| Formula | Symmetry | System | measured | Theory | Remark | Result |
|---|---|---|---|---|---|---|
| Sr6CdZrB6O18 | R-3, rhombohedral | - | - | r2SCAN | - | K_0 77 GPa |
| GaIn2Na | Pnma, orthorhombic | - | - | r2SCAN+rVV10 | - | net spin moment 0.00 μ_B/atom |
| Ho2RuZn3 | R-3m | (20-25) surface | - | r2SCAN | - | work function Φ 3.33 eV |
| AlZn | R-3m, rhombohedral | (10-14) facet | - | r2SCAN+D4 | - | work function Φ 4.09 eV |
| pyrite-type osmium diselenide | - | - | volume 17.52 Å³/atom (diffraction) | r2SCAN | - | atomic volume 17.8 Å3/atom |
| ordered GaSb0.75As0.25 | P-43m, cubic | - | - | r2SCAN+rVV10, harmonic | - | softest cell-doubling zone-boundary phonon in r2SCAN (imaginary frequencies given as negative) 45 cm^-1; max. phonon frequency at q = 0 (r2SCAN, without NAC) 236 cm^-1; min ω_opt(Γ) (r2SCAN, < 0 if imaginary) 60 cm^-1; avg. phonon freq. (DFT, r2SCAN) 155 cm^-1; DFT-r2SCAN zero point energy 28.8 meV atom⁻¹; upper bound over lower bound of the lowest forbidden phonon frequency range (DFT-r2SCAN, 1 if there is none) 1.05 |
| Ni2Mo3O8 | P63mc | - | - | r2SCAN+U | without LO-TO splitting | maximum zone-center phonon frequency (no LO-TO splitting) 837 cm^-1 |
| ZnSrAsF | P4/nmm, tetragonal | - | - | HSE06 | - | lattice thermal conductivity along the a axis at 300 K from the Boltzmann transport equation with HSE06 4.47 W m⁻¹ K⁻¹; HSE06 phonon thermal conductivity in the b direction at 300 K from Boltzmann transport theory 4.47 W m⁻¹ K⁻¹; phonon thermal conductivity along c at 300 K from Boltzmann transport calculations with the HSE06 hybrid functional 2.67 W m⁻¹ K⁻¹; phonon mean free path at 50% cumulative lattice thermal conductivity at 300 K (BTE, HSE06) 19.4 nm; average isotopically pure lattice thermal conductivity at 300 K (BTE, HSE06) 3.89 W m⁻¹ K⁻¹; Γ_4ph/Γ_total of heat-carrying modes (300 K, BTE, HSE06) 7.4 % |
| chalcopyrite LiInSe2 | I-42d | - | - | PBEsol, with HSE06's band energies | - | μ(m*_DOS/m_0)^(3/2) for electrons 28 cm²/(V s); mobility of electrons parallel to the crystallographic c axis 200 cm²/(V s) |
| Ga2GeTe | I-42d, tetragonal | gap: HSE06, wavelength: 589, thickness: 500 | - | r2SCAN with independent particles and HSE06's gap, at long wavelengths | - | zero-frequency IPA refractive index n(0) 3.49; independent-particle birefringence Δn in the long-wavelength limit 0.019 |
| lithium cyanamide (Li2CN2) | I4/mmm, tetragonal | - | - | G0W0@r2SCAN | - | computed lowest direct G₀W₀ quasiparticle gap including SOC 6.38 eV; computed E_g,dir − E_g (G0W0+SOC) 0.00 eV |
| Tl7Hg2 | C2/m, monoclinic | - | - | r2SCAN+rVV10 | - | net spin moment 0.00 μ_B/atom |
| Mn3Se2S4 | Pbca | - | - | r2SCAN | - | computed VBM–CBM gap 0.86 eV |
| chalcopyrite ZnSnP2 | I-42d | - | density 4.52 g/cm³ (chalcopyrite, 298 K, X-ray) | r2SCAN | - | calculated density 4.52 g/cm^3; energy above the lowest-energy combination of other phases -26 meV atom⁻¹; atomization energy per atom 3.14 eV atom⁻¹ |
| GeTe2O6 | P21/c, monoclinic | temperature: 300 | - | Boltzmann equation in PBEsol | - | isotropic average of κ_ph at T = 300 K from the Peierls-Boltzmann equation at the PBEsol level 5.24 W m⁻¹ K⁻¹; lattice thermal conductivity along the least conductive direction at 300 K (BTE, PBEsol) 3.03 W m⁻¹ K⁻¹; κ_L,max/κ_L,min at 300 K from the PBEsol phonon BTE 2.80; mean relative phonon linewidth at 300 K (BTE, PBEsol) 1.50 %; relative contribution of phonon coherences to the lattice thermal conductivity at 300 K (BTE, PBEsol) 4.00 % |
| D022 Ni3V | I4/mmm, tetragonal | - | - | r2SCAN | - | G 110 GPa; Young's modulus of elasticity 287 GPa |
| Cu2MgGeTe4 | I-42m | - | - | r2SCAN | - | ε_s 14.2 |
| Zn2Ba2ClF7 | P21/m, monoclinic | - | - | r2SCAN | - | calculated density 5.02 g/cm^3; energy above the lowest-energy combination of other phases 0 meV atom⁻¹; atomization energy per atom 4.47 eV atom⁻¹ |
| Zn3Fe13 | Pm-3m, cubic | - | - | r2SCAN | - | atomic volume 11.9 Å3/atom |
| magnesium indium oxide (MgIn2O4) | Imma, orthorhombic | (121) facet | - | r2SCAN+rVV10 | - | surface energy γ 1.64 J/m^2 |
| AlZnAsSe | R3m, rhombohedral | - | - | AMSET without the carriers' screening of phonons (r2SCAN's bands fitted to HSE06's, with spin-orbit coupling) | - | Fröhlich scattering fraction for holes in the impurity-free crystal at 900 K 91 %; ratio of the maximum p-type power factor along the best axis to the worst-axis power factor at the same carrier concentration (AMSET, 900 K) 1.4; doping-optimised p-type AMSET power factor along the most favourable axis at 900 K 23.9 μW/(cm K²); hole conductivity σ_p from AMSET (10¹⁹ holes/cm³, 900 K) 19 S/cm; hole mobility at p = 10¹⁹ cm⁻³ and 900 K (AMSET) 12 cm²/(V s) |
| GaFe5 | Cmmm, orthorhombic | - | - | r2SCAN+DMFT at 600 K with a fixed double counting, paramagnetic, with an assumed rate for phonons | - | ρ (paramagnetic, DMFT, T = 600 K) 115 μΩ-cm; paramagnetic DMFT Seebeck coefficient at 600 K 6 uV/K |
| Ru2GeP | P21/c | (011) surface | - | r2SCAN | - | surface energy γ 1.67 J/m^2 |
| AlGa2AsTe3 | P1, triclinic | - | - | r2SCAN | - | atomic volume 29.1 Å3/atom |
| Sc6SbSe3 | P21/m, monoclinic | - | - | r2SCAN | - | G 34 GPa; Young's modulus of elasticity 87 GPa |
| BeCaO2 | P212121, orthorhombic | - | - | r2SCAN | - | G 62 GPa; Young's modulus of elasticity 164 GPa |
| NaCl-type barium oxide | - | - | - | ensemble Monte Carlo (on r2SCAN's valleys corrected by HSE06) | - | Monte Carlo electron mobility along the field 44 cm²/(V s); ensemble-averaged electron energy at a field strength of 300 kV/cm 0.056 eV; average electron velocity over the first 50 nm at 300 kV/cm 0.74 10⁷ cm/s; electron drift velocity v_d at E = 300 kV/cm 0.76 10⁷ cm/s |
| CuMg2InSe4 | Cm | - | - | r2SCAN+rVV10 | - | calculated density 4.48 g/cm^3; energy above the lowest-energy combination of other phases 45 meV atom⁻¹; atomization energy per atom 3.61 eV atom⁻¹ |
| silver metagermanate (Ag2GeO3) | P212121, orthorhombic | - | - | G0W0@r2SCAN (with r2SCAN's spin-orbit coupling added) | - | computed lowest direct G₀W₀ quasiparticle gap including SOC 1.65 eV; computed E_g,dir − E_g (G0W0+SOC) 0.07 eV |
| Bi3InTa4O16 | P1 | - | - | G0W0 with spin-orbit coupling | - | computed VBM–CBM gap 4.26 eV |
| ordered Hf0.5Zr1.5N | Amm2, orthorhombic | (113) facet | - | r2SCAN | - | surface energy γ 2.26 J/m^2 |
| Sn2InTe3 | P-3m1, trigonal | - | - | PBEsol | - | atomic volume 30.4 Å3/atom |